Computed values

## ordered Hg0.5Zn0.5S0.5Se0.5 (#160), under 2 GPa pressure
optB88-vdW results
remark: without LO-TO splitting
top optical phonon: 296 cm-1

## Sn2Ge3SiN8 (Pm)
GLLB-SC results
mean electron mass: 0.24 m_e

## HgZn2S2Se (#156)
PBE results
mean electron mass: 0.08 m_e

## GeZrO3 (#221)
r²SCAN results
energy of formation: -2.1 eV/atom

## ZnSiN2 (#160), under 15 GPa pressure
MS2 results
hole mass (harmonic mean over directions): 0.674 m_e

## tungsten selenide WSe3 (#129)
WC results
remark: doubtful
density of states within about 0.2 eV of the Fermi level: 0.321 states/eV per atom

## ordered In0.5Al0.5N (#156), constrained to the GaAlN2 lattice
PBEsol results
remark: without LO-TO splitting
top optical phonon: 890 cm-1

## ordered Si0.5Ge0.5 (#156), -2% strain applied along the [0001] axis
GW (G0W0@PBE) results
calculated band gap: 0.7 eV
lab value: Si0.5Ge0.5 (alloy, amorphous): optical gap = 1.43 eV (film, hydrogenated a-Si,Ge:H, about 50 at.% Ge, magnetron sputtered, Tauc plot)

## SrGaNO2 (#123), constrained to the SrFeNO2 lattice
PBE results
mean distance to the nearest neighbour: 2.055 Å
mean distance from the Ga site to its 6 nearest neighbours: 1.931 Å

## intermetallic LiPdGa2 (#225), under 5 GPa pressure
PBEsol results
volume: 13 Å³/atom
lab value: LiPdGa2 (Fm-3m) at ambient pressure: volume = 13.87 Å³/atom (diffraction)

## SnGe2S3 (#123)
LDA results
energy of formation: -0.5 eV/atom

## cadmium tin telluride Cd3SnTe4 (#160), constrained to the SnGe3Te4 lattice
WC results
density of states within about 0.2 eV of the Fermi level: 0.210 states/eV per atom

## GaAlBP3 (#156)
HSE06@PBE results
calculated smallest direct gap: 1.918 eV

## NiSe (P42/mmc)
PBEsol results
lowest optical phonon at the zone centre (negative if imaginary): 120.6 cm⁻¹

## Ta (#229)
PBE results
density of states within about 0.2 eV of the Fermi level: 1.354 states/eV per atom
mean Fermi velocity: 5.861 10⁵ m/s
shear modulus (Hill average): 66.60 GPa
Young's modulus (Hill average): 179.4 GPa
elastic constant C11: 264.1 GPa
elastic constant C12: 160.8 GPa
lab value: shear modulus = 68.65 GPa, Young's modulus = 190 GPa (wire, 0.08 mm diameter), C11 = 264 GPa (bcc, single crystal), C12 = 161 GPa (bcc)

## MnP-type IrSi
MS2 results
density of states within about 0.2 eV of the Fermi level: 0.381 states/eV per atom